DFT results

## manganese ditelluride (MnTe2) in Pa-3
PBE results
remark: doubtful
atomic volume: 25.9 A^3/atom

## elemental tin (Sn) in I4/mmm
GFN1-xTB (tight binding) results
atomic volume: 36.2 A^3/atom
experiment: Sn (I41/amd): volume 27.05 Å³/atom (diffraction)